DFT results

1. tetragonal MoTa4Nb3 in P4/mmm, no. 123: PET-OMat-S (machine-learned potential) (remark: without LO-TO splitting) highest phonon wavenumber at q = 0 (without LO–TO splitting) 208 cm⁻¹
2. chalcopyrite MgSiN2 in I-42d, +1% biaxial strain in the (001) plane: HSE06 hybrid DFT calculated minimum direct energy gap 4.953 eV [lab value: MgSiN2 (Pna21): smallest direct gap = 6.35 eV (film, optical transmittance)]